Within HSE06, hexagonal FeGe (remark: without LO-TO splitting) is found to have a highest-frequency Γ mode without LO–TO splitting of 305 1/cm. When FeGe (cubic B20, P213) is measured, the highest zone-centre phonon is 290 cm⁻¹ (single crystal, far-infrared reflectivity).